Ge$_{4}$Se$_{3}$S, freestanding sheet | DFT (r2SCAN) | IP 4.24 eV
CdHgS$_{2}$ (R3m, rhombohedral), substitutional As on the S site (next to 3 Cd and 1 Hg), on 1 of 14 sublattice sites | DFT (r2SCAN) | substitutional energy 2.16 eV
Ti2C (I41/amd), P substituting for C, 1 in 8 | MACE-MPA-0 (machine-learned potential) | substitutional energy 0.70 eV
magnesium orthostannate(100) slab (Pbam, orthorhombic), slab thickness = 7.8 Å | HSE06@PBE | CBM depth below vacuum 4.49 eV
In$_{2}$PAs(110) slab (I$\bar{4}$2d, tetragonal), slab thickness = 17.2 Å | DFT (r2SCAN) | calculated bandgap energy 1.02 eV
Ge3SSeTe (Cm), (010) surface, 6.0 Å film | DFT (r2SCAN) | CBM depth below vacuum 4.44 eV
β-Mn2V2O7 (C2/m) | DFT (r2SCAN) | formation energy per atom -2.43 eV/atom
AgP$_{2}$BiSe$_{6}$ (P2$_{1}$, monoclinic) | optB88-vdW | calculated bandgap energy 1.76 eV [expt.: AgP2BiSe6 (R-3): band gap = 1.4 eV (powder, 295 K, diffuse reflectance)]
beta-indium monoselenide, freestanding sheet, number of layers: 3 | optB86b-vdW | CBM depth below vacuum 4.86 eV [expt.: InSe (layered, R3m): electron affinity = 4.45 eV (few layers)]
Ta$_{3}$CN$_{2}$(010) slab (Amm2, orthorhombic), slab thickness = 18.5 Å | DFT (PBE) | work function φ 4.42 eV
zinc-blende GaN (F-43m), (110) surface, 9.6 Å film | PBE0@PBE | calculated bandgap energy 3.51 eV [expt.: bulk GaN (zincblende, F-43m): band gap = 3.3 eV (low temperature)]
CrO2, (001) film, about 7 Å thick, with Se for the outermost O | DFT (PBEsol) | electronic DOS in a window of about ±0.2 eV centered on the Fermi energy 0.516 states/eV per atom | spin polarization P close to the Fermi level 79.74 % | highest spin magnetic moment among all atomic sites 2.630 μ_B
indium, slab model of the (110) surface, about 10 Å thick, with gold in place of the outermost indium | DFT (PBEsol) | average nearest-neighbor distance 2.731 angstrom | thickness between the outermost atoms 6.688 angstrom | minimum distance d$_{min}$ from a substitution site to any atom in the rest of the slab 2.731 angstrom
SnSb$_{2}$Te$_{4}$ (R$\bar{3}$m, rhombohedral), freestanding sheet, 1-layer-thick film | rev-vdW-DF2 | CBM depth below vacuum 4.45 eV
magnesium aluminum oxide (R3m, rhombohedral), substitutional Hg on the Al site (4-fold site), on 1 of 8 sublattice sites | DFT (r2SCAN) | total magnetization of the cell 1 μ_B | highest spin magnetic moment among all atomic sites 0.246 μ_B
Ti$_{2}$TaMoSe$_{8}$ (Pmm2, orthorhombic) | rev-vdW-DF2 | cell parameter a 3.426 angstrom | b lattice parameter 12.71 angstrom | cell length c 5.943 angstrom
Sn$_{3}$SiGe$_{2}$O$_{12}$ (P2, monoclinic) | MACE-MPA-0 (machine-learned potential) | transverse acoustic velocity v$_{T}$ in polycrystalline form 1.873 km/s | elastic-constant Debye temperature T$_{D}$ 243.4 K
TiSnSSe$_{3}$ (Pm, monoclinic), freestanding sheet, 1-layer-thick film | PBE+D3(BJ) | work function φ 5.65 eV
BiSb$_{5}$Se$_{3}$Te$_{6}$ (Cm, monoclinic) | DFT (r2SCAN) (remark: doubtful: it includes the strain energy of another functional's geometry) | formation energy per atom -0.21 eV/atom
SnGe(100) slab (Pmna, orthorhombic), slab thickness 4.3 Å, H-passivated | DFT-LDA | IP 5.03 eV
CeAsS(100) slab (P4/nmm, tetragonal), slab thickness = 3.9 Å | DFT (r2SCAN) | calculated bandgap energy 0.00 eV
ZrTiSi$_{2}$(100) slab (Pmn2$_{1}$, orthorhombic), slab thickness = 3.7 Å | DFT (PBEsol) | average nearest-neighbor distance 2.502 angstrom | separation of the film's two opposite outermost atomic planes 2.090 angstrom | shortest nearest-neighbor distance 2.390 angstrom
B1 vanadium monocarbide(001) slab, slab thickness = 8.3 Å | DFT (PBE) | average nearest-neighbor distance 1.994 angstrom | separation of the film's two opposite outermost atomic planes 6.311 angstrom | shortest nearest-neighbor distance 1.918 angstrom
Mg$_{2}$SiGeAs$_{4}$ (I$\bar{4}$, tetragonal) | DFT-LDA | calculated bandgap energy 1.06 eV
Zn$_{2}$SSe(010) slab (Pmc2$_{1}$, orthorhombic), slab thickness = 6.7 Å | Stillinger-Weber (force field) | surface energy 0.86 J/m2
FeCoNi (Imm2, orthorhombic) | EAM (force field) | average volume per atom 11.2 Å³/atom
IrCu(11$\bar{2}$0) slab (P$\bar{6}$m2, hexagonal), slab thickness = 4.0 Å | DFT (PBE) (remark: doubtful: it includes the strain energy of another functional's geometry) | surface energy 2.17 J/m2
SnGe$_{2}$C$_{3}$(010) slab (Imm2, orthorhombic), slab thickness 20.0 Å, H-passivated | HSE06@PBE | CBM depth below vacuum 2.35 eV
YSc3InN5 (Imm2) | DFT (PBEsol) | directional harmonic mean hole mass ⟨1/m$_{h}$*⟩⁻¹ 0.482 m₀
sodium tantalum oxide (R3c, rhombohedral) | SevenNet-l3i5+D3(BJ) (machine-learned potential) (remark: doubtful: the cell is unstable against strain in DFT) | Voigt–Reuss–Hill shear modulus 48.38 GPa | polycrystalline Young's modulus (Hill) 130.0 GPa | C$_{11}$ 251.1 GPa | C$_{12}$ 83.23 GPa | C$_{13}$ 86.86 GPa | C$_{33}$ 231.9 GPa
ScInN$_{2}$ (R$\bar{3}$m, rhombohedral) | DFT-LDA (remark: doubtful: it includes the strain energy of another functional's geometry) | formation energy per atom -1.35 eV/atom
Al$_{2}$NP (R3m, rhombohedral) | PET-OMat-S (machine-learned potential) | formation energy per atom -0.70 eV/atom